Relaxed structures from a DFT study of Br on Si's site in Si (Fd-3m)

They can include metastable forms and reference structures, such as a clean host or a free molecule. Learned potentials proposed many of the starting structures, and made any amorphous part.

A periodic cell (BrSi53, atomic moments summing to 0.4 μB), relaxed in r2SCAN:
54
Lattice="8.1665 -8.1665 0 8.1665 0 8.1665 0 -8.1665 8.1665" pbc="T T T"
Si 4.758 -3.394 2.05
Si 7.256 -5.905 2.204
Si 2.242 -0.901 2.206
Si 8.829 -10.237 3.426
Si 6.085 -7.488 3.425
Si 3.395 -4.758 3.415
Si 10.187 -6.13 4.732
Si 7.481 -8.839 4.751
Si 4.752 -6.113 4.78
Si 2.039 -3.402 4.779
Si 7.477 -3.386 4.775
Si 4.764 -0.673 4.775
Si 8.811 -12.918 6.11
Si 6.117 -10.2 6.122
Si 11.565 -10.2 6.139
Si 3.399 -7.505 6.111
Si 8.838 -7.48 6.122
Si 6.118 -4.752 6.14
Si 2.2 -5.946 7.293
Si 7.331 -0.826 7.306
Si 7.468 -11.558 7.482
Si 4.758 -8.85 7.482
Si 10.198 -8.839 7.481
Si 7.479 -6.121 7.481
Si 12.913 -6.12 7.474
Si 4.762 -3.388 7.498
Si 10.199 -3.407 7.474
Si 6.076 -12.896 8.827
Si 3.421 -10.243 8.828
Si 8.832 -10.198 8.845
Si 6.117 -7.485 8.845
Si 11.558 -7.477 8.847
Si 8.841 -4.76 8.847
Si 11.58 -12.904 8.86
Si 14.282 -10.201 8.867
Br 9.014 -15.461 9.165
Si 10.188 -11.563 10.199
Si 7.474 -8.842 10.206
Si 12.917 -8.837 10.203
Si 4.752 -6.13 10.199
Si 10.205 -6.113 10.205
Si 7.479 -3.401 10.203
Si 11.586 -15.655 11.587
Si 8.831 -12.896 11.589
Si 14.277 -12.928 11.565
Si 6.119 -10.197 11.583
Si 11.558 -10.207 11.565
Si 8.84 -7.478 11.563
Si 12.919 -11.566 12.926
Si 10.196 -8.845 12.912
Si 7.472 -6.123 12.912
Si 14.277 -15.635 14.281
Si 11.549 -12.937 14.278
Si 8.853 -10.209 14.279

A periodic cell (BrSi53, charge -1), relaxed in r2SCAN with forces of up to 0.14 eV/Å left:
54
Lattice="8.1665 -8.1665 0 8.1665 0 8.1665 0 -8.1665 8.1665" pbc="T T T"
Si 7.285 -5.949 2.143
Si 4.793 -3.373 2.071
Si 2.215 -0.887 2.146
Si 8.849 -10.241 3.415
Si 6.095 -7.485 3.415
Si 3.416 -4.751 3.417
Si 7.492 -8.844 4.737
Si 10.193 -6.14 4.709
Si 4.779 -6.108 4.783
Si 2.058 -3.389 4.783
Si 7.51 -3.386 4.79
Si 4.779 -0.654 4.79
Si 8.828 -12.922 6.102
Si 6.126 -10.206 6.111
Si 11.583 -10.186 6.148
Si 3.41 -7.503 6.102
Si 8.847 -7.485 6.114
Si 6.147 -4.75 6.149
Si 6.885 -1.283 6.84
Si 2.181 -5.98 7.309
Si 7.475 -11.562 7.475
Si 4.768 -8.858 7.475
Si 10.197 -8.845 7.475
Si 7.488 -6.137 7.476
Si 12.912 -6.097 7.484
Si 4.787 -3.378 7.492
Si 10.236 -3.423 7.483
Si 6.078 -12.884 8.836
Si 11.582 -12.917 8.836
Si 3.449 -10.255 8.837
Si 8.837 -10.208 8.847
Si 6.123 -7.496 8.847
Si 11.56 -7.477 8.845
Si 8.855 -4.773 8.845
Si 14.288 -10.211 8.886
Br 8.927 -15.56 8.973
Si 10.191 -11.589 10.191
Si 7.474 -8.859 10.209
Si 12.927 -8.842 10.199
Si 4.742 -6.141 10.191
Si 10.216 -6.117 10.218
Si 7.491 -3.406 10.199
Si 14.283 -12.938 11.549
Si 11.562 -10.216 11.549
Si 11.564 -15.674 11.567
Si 8.826 -12.935 11.57
Si 6.141 -10.189 11.635
Si 8.842 -7.491 11.564
Si 12.925 -11.574 12.911
Si 10.208 -8.857 12.908
Si 7.476 -6.125 12.908
Si 14.265 -15.593 14.292
Si 11.557 -12.945 14.267
Si 8.909 -10.234 14.293
